Simulation summary

With PET-OMat-S (machine-learned potential), we obtain for elpasolite InKCs2F6 a longitudinal wave speed cL in a polycrystal of 3.408 km s⁻¹, a transverse sound velocity vt of the polycrystalline aggregate of 1.858 km s⁻¹ and an elastic-constant Debye temperature TD of 223.6 K. With SevenNet-l3i5 (machine-learned potential), we obtain for cubic perovskite KYbF3 (space group Pm-3m) a longitudinal wave speed cL in a polycrystal of 4.274 km s⁻¹, a transverse sound velocity vt of the polycrystalline aggregate of 2.387 km s⁻¹ and an elastic-constant Debye temperature TD of 306.4 K. With MACE-MPA-0 (machine-learned potential), we obtain for SnPb7Se8 (space group Fm-3m) (on the lattice of Pb7SnS8) a longitudinal wave speed cL in a polycrystal of 3.496 km s⁻¹, a transverse sound velocity vt of the polycrystalline aggregate of 1.649 km s⁻¹ and an elastic-constant Debye temperature TD of 184.2 K. Calculations on half-Heusler SnPtMn (space group F-43m) with MACE-MPA-0 (machine-learned potential) yield a longitudinal wave speed cL in a polycrystal of 3.729 km s⁻¹, a transverse sound velocity vt of the polycrystalline aggregate of 1.639 km s⁻¹ and an elastic-constant Debye temperature TD of 201.4 K. Calculations on CoMn2Ge (space group F-43m) with PET-OMat-S (machine-learned potential) yield a longitudinal wave speed cL in a polycrystal of 6.390 km s⁻¹, a transverse sound velocity vt of the polycrystalline aggregate of 3.257 km s⁻¹ and an elastic-constant Debye temperature TD of 477.9 K. With DFT (PBEsol), we obtain for AlGaBAs3 (space group Cm) a longitudinal wave speed cL in a polycrystal of 5.783 km s⁻¹, a transverse sound velocity vt of the polycrystalline aggregate of 3.395 km s⁻¹ and an elastic-constant Debye temperature TD of 417.3 K. With DFT (PBEsol), we obtain for NiPt2 (space group Cmcm) (on the lattice of Ir2Ni) a longitudinal wave speed cL in a polycrystal of 5.080 km s⁻¹, a transverse sound velocity vt of the polycrystalline aggregate of 2.449 km s⁻¹ and an elastic-constant Debye temperature TD of 349.1 K. Calculations on CdLiRb2F6 (space group Fm-3m) with PET-MAD-S 1.6 (machine-learned potential) yield a longitudinal wave speed cL in a polycrystal of 3.981 km s⁻¹, a transverse sound velocity vt of the polycrystalline aggregate of 2.155 km s⁻¹ and an elastic-constant Debye temperature TD of 291.6 K. With DFT (PBEsol), we obtain for CoNb2Sb (space group P21/m) a longitudinal wave speed cL in a polycrystal of 5.327 km s⁻¹, a transverse sound velocity vt of the polycrystalline aggregate of 2.633 km s⁻¹ and an elastic-constant Debye temperature TD of 341.6 K. With DFT (PBEsol), we obtain for TiTa2Mo (space group F-43m) a longitudinal wave speed cL in a polycrystal of 4.583 km s⁻¹, a transverse sound velocity vt of the polycrystalline aggregate of 2.027 km s⁻¹ and an elastic-constant Debye temperature TD of 267.5 K. With DFT (PBEsol), we obtain for Al4Cu2NiRh (space group Immm) a longitudinal wave speed cL in a polycrystal of 6.264 km s⁻¹, a transverse sound velocity vt of the polycrystalline aggregate of 3.295 km s⁻¹ and an elastic-constant Debye temperature TD of 470.8 K. With vdW-DF2, we obtain for BeHg3S4 (space group P-43m) a longitudinal wave speed cL in a polycrystal of 3.476 km s⁻¹, a transverse sound velocity vt of the polycrystalline aggregate of 1.743 km s⁻¹ and an elastic-constant Debye temperature TD of 198.7 K. Calculations on RuAl2 (space group Fm-3m) (on the lattice of PtAl2) with MACE-MPA-0 (machine-learned potential) yield a longitudinal wave speed cL in a polycrystal of 5.516 km s⁻¹, a transverse sound velocity vt of the polycrystalline aggregate of 2.543 km s⁻¹ and an elastic-constant Debye temperature TD of 329.1 K. Measurements on unstrained RuAl2 (orthorhombic TiSi2 type, Fddd) find a Debye temperature of 520 K (ceramic, from elastic constants, ultrasonic pulse echo). With DFT (PBEsol), we obtain for FeB2 (space group P6/mmm) a longitudinal wave speed cL in a polycrystal of 9.086 km s⁻¹, a transverse sound velocity vt of the polycrystalline aggregate of 4.854 km s⁻¹ and an elastic-constant Debye temperature TD of 839.5 K. Calculations on Mg6GeO8 (space group Fm-3m) with rigid-ion Morse (force field) yield a longitudinal wave speed cL in a polycrystal of 8.327 km s⁻¹, a transverse sound velocity vt of the polycrystalline aggregate of 4.774 km s⁻¹ and an elastic-constant Debye temperature TD of 729.2 K. Calculations on AlGa2As3 (space group Cm) with DFT (PBEsol) yield a longitudinal wave speed cL in a polycrystal of 5.155 km s⁻¹, a transverse sound velocity vt of the polycrystalline aggregate of 2.969 km s⁻¹ and an elastic-constant Debye temperature TD of 346.2 K. With MACE-MPA-0 (machine-learned potential), we obtain for SnPtZn (space group F-43m) a longitudinal wave speed cL in a polycrystal of 3.216 km s⁻¹, a transverse sound velocity vt of the polycrystalline aggregate of 1.263 km s⁻¹ and an elastic-constant Debye temperature TD of 156.5 K. Calculations on NiPt2Lu (space group P4/mmm) with r2SCAN meta-GGA yield a longitudinal wave speed cL in a polycrystal of 4.240 km s⁻¹, a transverse sound velocity vt of the polycrystalline aggregate of 2.262 km s⁻¹ and an elastic-constant Debye temperature TD of 300.1 K. Calculations on elpasolite InNaCs2F6 with MACE-MPA-0 (machine-learned potential) yield a longitudinal wave speed cL in a polycrystal of 3.454 km s⁻¹, a transverse sound velocity vt of the polycrystalline aggregate of 1.951 km s⁻¹ and an elastic-constant Debye temperature TD of 243.9 K. Calculations on Al8PAs3Sb4 (space group C2) with DFT (PBEsol) yield a longitudinal wave speed cL in a polycrystal of 5.296 km s⁻¹, a transverse sound velocity vt of the polycrystalline aggregate of 2.959 km s⁻¹ and an elastic-constant Debye temperature TD of 333.0 K. Calculations on CsKMoBr6 (space group F-43m) with PET-OMat-S (machine-learned potential) yield a longitudinal wave speed cL in a polycrystal of 1.826 km s⁻¹, a transverse sound velocity vt of the polycrystalline aggregate of 0.857 km s⁻¹ and an elastic-constant Debye temperature TD of 87.26 K. With r2SCAN meta-GGA, we obtain for Cu2Ag2EuLaGe4 (space group C222) a longitudinal wave speed cL in a polycrystal of 4.368 km s⁻¹, a transverse sound velocity vt of the polycrystalline aggregate of 2.451 km s⁻¹ and an elastic-constant Debye temperature TD of 302.0 K. Calculations on TaP (space group Fm-3m) with DFT (PBEsol) yield a longitudinal wave speed cL in a polycrystal of 5.258 km s⁻¹, a transverse sound velocity vt of the polycrystalline aggregate of 2.701 km s⁻¹ and an elastic-constant Debye temperature TD of 359.1 K. With SevenNet-0 (machine-learned potential), we obtain for Fe3Se4 (space group Fd-3m) (remark: not the ground state) a longitudinal wave speed cL in a polycrystal of 3.548 km s⁻¹, a transverse sound velocity vt of the polycrystalline aggregate of 2.025 km s⁻¹ and an elastic-constant Debye temperature TD of 254.1 K. With rigid-ion Morse (force field), we obtain for Mg6TiO8 (space group Fm-3m) a longitudinal wave speed cL in a polycrystal of 8.523 km s⁻¹, a transverse sound velocity vt of the polycrystalline aggregate of 4.887 km s⁻¹ and an elastic-constant Debye temperature TD of 741.9 K. Calculations on CoRu2Si (space group F-43m) with HSE06 hybrid DFT (remark: doubtful: the cell is unstable against strain in DFT) yield a longitudinal wave speed cL in a polycrystal of 6.064 km s⁻¹, a transverse sound velocity vt of the polycrystalline aggregate of 2.991 km s⁻¹ and an elastic-constant Debye temperature TD of 425.0 K. Calculations on Zr2La2Se7 (space group Fd-3m) with SevenNet-l3i5 (machine-learned potential) yield a longitudinal wave speed cL in a polycrystal of 4.270 km s⁻¹, a transverse sound velocity vt of the polycrystalline aggregate of 2.043 km s⁻¹ and an elastic-constant Debye temperature TD of 222.7 K. Calculations on WPd7 (space group Fm-3m) with EAM (force field) yield a longitudinal wave speed cL in a polycrystal of 4.174 km s⁻¹, a transverse sound velocity vt of the polycrystalline aggregate of 1.773 km s⁻¹ and an elastic-constant Debye temperature TD of 240.8 K. With PET-MAD-S 1.6 (machine-learned potential), we obtain for ZnMgRb2F6 (space group Fm-3m) a longitudinal wave speed cL in a polycrystal of 5.440 km s⁻¹, a transverse sound velocity vt of the polycrystalline aggregate of 3.115 km s⁻¹ and an elastic-constant Debye temperature TD of 431.9 K. With PET-OMat-S (machine-learned potential), we obtain for Ni7V (space group Fm-3m) a longitudinal wave speed cL in a polycrystal of 6.089 km s⁻¹, a transverse sound velocity vt of the polycrystalline aggregate of 3.244 km s⁻¹ and an elastic-constant Debye temperature TD of 485.9 K. With MACE-MPA-0 (machine-learned potential), we obtain for AlAu4U (space group F-43m) a longitudinal wave speed cL in a polycrystal of 2.965 km s⁻¹, a transverse sound velocity vt of the polycrystalline aggregate of 1.067 km s⁻¹ and an elastic-constant Debye temperature TD of 132.2 K. Calculations on Al2MnCr (space group P4/mmm) with DFT (PBEsol) yield a longitudinal wave speed cL in a polycrystal of 6.711 km s⁻¹, a transverse sound velocity vt of the polycrystalline aggregate of 3.558 km s⁻¹ and an elastic-constant Debye temperature TD of 504.8 K.